Calculated properties

Calculations on Mn₂AgO₄ (space group C2/c, monoclinic) with r2SCAN yield a magnetic moment per atom of 0.00 Bohr magnetons per atom.
With r2SCAN, we obtain for CrZrP (space group I4/mmm, tetragonal) a magnetic moment per atom of 0.00 Bohr magnetons per atom.
With HSE06, we obtain for LuTlOS (space group P-3m1, trigonal) a calculated direct gap Eg^dir of 2.86 eV.
Calculations on MoSCl (space group P-1, triclinic) with rev-vdW-DF2 yield a calculated density of 4.66 g/cm^3 and a decomposition energy (negative if stable) of 39 meV/atom.
With r2SCAN, we obtain for NdLi₃Sb₂ (space group P-3m1, trigonal) a calculated density of 5.05 g/cm^3, a decomposition energy (negative if stable) of -21 meV/atom and an electronic DOS g(EF) of 0.01 per eV per atom.
With G₀W₀@r²SCAN, we obtain for K₂MgMo₂O₈·2H₂O (space group P-1, triclinic) a calculated difference between the direct and fundamental G0W0 band gaps without excitonic effects of 0.05 eV.
With r2SCAN, we obtain for LiCuSe (space group Pnma) a calculated density of 4.28 g/cm^3, a decomposition energy (negative if stable) of 63 meV/atom and an atomization energy per atom of 3.40 eV per atom.
With r2SCAN, we obtain for CoLiKO₂ (space group P2₁/c, monoclinic) a ΔHf of -1.48 eV per atom.
With r²SCAN+U, we obtain for V₂CoO₆ (space group C2/c, monoclinic) a calculated density of 2.27 g/cm^3.
Calculations on RuCr₃Li₂O₈ (space group P4₃32, cubic) with r²SCAN+U yield an atomic volume of 10.3 Å3/atom.
Calculations on Zn₃PtRh₂U₃ (space group P-62m, hexagonal) with r2SCAN yield a ΔHf of -0.55 eV per atom.
Calculations on NaFe2VS4 (space group Cm) with r²SCAN+rVV10 yield a calculated density of 3.04 g/cm^3 and an atomization energy per atom of 4.42 eV per atom.
Calculations on VFeF₈ (space group P2₁, monoclinic) with PBE+U yield a calculated density of 2.73 g/cm^3.
Calculations on PbPd₂Gd (space group Fm-3m, cubic) with PBE yield a magnetic moment per atom of 0.00 Bohr magnetons per atom.
Calculations on NbSe₂Br₂ (space group C2/m, monoclinic) with rev-vdW-DF2 yield a calculated Eg of 0.61 eV.
With r²SCAN+rVV10, we obtain for otavite (CdCO3) (space group R-3c) a bulk modulus K of 111 GPa. Experiment gives CdCO3 (R-3c) a bulk modulus of 97 GPa.
Calculations on ZnCuPt₂ (space group P4/mmm, tetragonal) with r2SCAN yield an atomic volume of 13.8 Å3/atom.
Calculations on Mn₄KNCl₆ (space group F-43m, cubic) with r²SCAN+U yield a calculated density of 2.72 g/cm^3 and a decomposition energy (negative if stable) of 61 meV/atom.
With PBE, we obtain for La4Y3Pd3 (space group P63mc) a magnetic moment per atom of 0.00 Bohr magnetons per atom.
Calculations on Ni₃MnH₂ (space group P4/mmm, tetragonal) with r2SCAN yield a calculated density of 7.84 g/cm^3, an atomization energy per atom of 3.75 eV per atom and an electronic DOS g(EF) of 0.278 per eV per atom.
Calculations on PaScF₈ (space group P4/mcc, tetragonal) with r2SCAN yield a calculated density of 5.90 g/cm^3, a decomposition energy (negative if stable) of 23 meV/atom and an atomization energy per atom of 5.81 eV per atom.
With r²SCAN+rVV10, we obtain for MgB₂O₄ (space group C2/c, monoclinic) a calculated density of 2.73 g/cm^3, a decomposition energy (negative if stable) of 74 meV/atom and an atomization energy per atom of 6.41 eV per atom.
With r2SCAN, we obtain for Zn₂Ni (space group Pnma, orthorhombic) an atomic volume of 12.3 Å3/atom.
Calculations on Ta₂CN₂ (space group P-3m1, trigonal) with HSE06 yield a calculated direct gap Eg^dir of 1.21 eV.
Calculations on BiMnCs (space group P4/nmm, tetragonal) with r²SCAN+rVV10 yield a maximum on-site magnetic moment of 4.38 μ_B, a saturation magnetization of 0.00 T and a lowest energy among non-FM spin configurations, referenced to FM of -202 meV per magnetic atom. When it is measured, the ordered moment is 4.33 μB (powder, for Mn, 8.5 K, neutron diffraction).
With HSE06, we obtain for VScBO₄ (space group Pnma, orthorhombic) a ΔHf of -3.01 eV per atom.
With r2SCAN, we obtain for Fe₃B₂ (space group Cmmm, orthorhombic) a maximum on-site magnetic moment of 2.86 μ_B, a saturation magnetization of 1.86 T, a magnitude of the spin polarisation of the Fermi-level density of states of 10 % and a lowest energy among non-FM spin configurations, referenced to FM of 28 meV per magnetic atom.
Calculations on Mg₃LuTlS₅ (space group P2₁/m, monoclinic) with r²SCAN+rVV10 yield an atomic volume of 20.3 Å3/atom.
With r2SCAN, we obtain for anatase HfO₂ (space group I4₁/amd, tetragonal) a bulk modulus K of 195 GPa. Measurements on HfO2 (PbCl2 type, Pnma) find a bulk modulus of 340 GPa.
Calculations on HgB₂O₃F (space group R-3, rhombohedral) with r²SCAN+rVV10 yield a bulk modulus K of 56 GPa.
Calculations on layered perovskite NiRb₂F₄ with r²SCAN+rVV10 yield a calculated density of 4.54 g/cm^3, a decomposition energy (negative if stable) of -11 meV/atom and an atomization energy per atom of 4.20 eV per atom.
Calculations on InBaNaAs₂ (space group I-4m2, tetragonal) with HSE06 yield a calculated Eg of 0.29 eV.